Simulation summary

compound	symmetry	case	functional	remark	result	measured
monoclinic InGaN2	Pm, No. 6	scandium on the indium site (site 2 of 3), 1 in 6	DFT (r2SCAN)	-	cell length a 5.820 Å; length of lattice vector b 3.339 Å; c 8.235 Å; average bond length at the dopant site (4 nearest neighbors) 2.087 Å; relative change in mean atomic volume -0.666 %	-
NiIn2SnO6	R3	-	DFT (PBEsol)	-	cell length a 5.378 Å; c 14.18 Å	-
orthorhombic CoNi3Cu2Al6	Amm2, No. 38	-	DFT (r2SCAN)	-	cell length a 2.865 Å; length of lattice vector b 5.818 Å; c 17.29 Å	-
hexagonal AuCu2Sn3	P63/mmc, No. 194	-	DFT (PBEsol)	-	cell length a 4.184 Å; c 15.54 Å	-
UAu2Al	Pnma	Zr substituting for U, 1 in 8	DFT (PBEsol)	not the ground state	cell length a 8.488 Å; length of lattice vector b 6.755 Å; c 5.400 Å; average bond length at the dopant site (13 nearest neighbors) 3.121 Å; relative change in mean atomic volume -0.939 %	-
trigonal Cd6S2Se3Te	P31m, No. 157	-	hybrid DFT (HSE06)	-	cell length a 7.505 Å; c 7.063 Å; density 5.317 g cm⁻³; average nearest-neighbor distance ⟨d_NN⟩ 2.615 Å; minimum interatomic distance 2.559 Å	-
WVS4	P-3m1	Se substituting for S (site 1 of 4), 1 in 24	rVV10	-	cell length a 3.218 Å; c 24.60 Å; average bond length at the dopant site (3 nearest neighbors) 2.522 Å; relative change in mean atomic volume 0.773 %	-
tetragonal ZrS (zirconium monosulfide)	P4/nmm, No. 129	phosphorus on the sulfur site, 1 in 16	DFT (r2SCAN)	-	cell length a 3.609 Å; c 5.544 Å; average bond length at the dopant site (6 nearest neighbors) 2.628 Å; relative change in mean atomic volume 0.351 %	-
trigonal NdAl2Ge2	P-3m1, No. 164	-	DFT (PBEsol)	-	cell length a 4.224 Å; c 6.874 Å; density 5.369 g cm⁻³; average nearest-neighbor distance ⟨d_NN⟩ 2.636 Å; minimum interatomic distance 2.538 Å	a = 4.269, c = 6.832 Å (powder, X-ray diffraction)
triclinic La3RhC4	P-1, No. 2	-	DFT (PBEsol)	-	cell length a 3.796 Å; length of lattice vector b 4.336 Å; c 8.675 Å; density 6.846 g cm⁻³; average nearest-neighbor distance ⟨d_NN⟩ 1.902 Å; mean nearest-neighbour (NN) distance of rhodium for a coordination number of 2 1.977 Å	-
trigonal Hf2ZrS4Se2	P3m1, No. 156	-	r2SCAN+D3(BJ)	-	cell length a 3.682 Å; c 17.95 Å	-
orthorhombic La2NiZn3	Pmm2, No. 25	cadmium on the zinc site (next to 1 Ni and 2 Zn), 1 in 12	DFT (r2SCAN)	-	cell length a 3.807 Å; length of lattice vector b 4.529 Å; c 7.699 Å; average bond length at the dopant site (3 nearest neighbors) 2.699 Å; relative change in mean atomic volume 1.164 %	-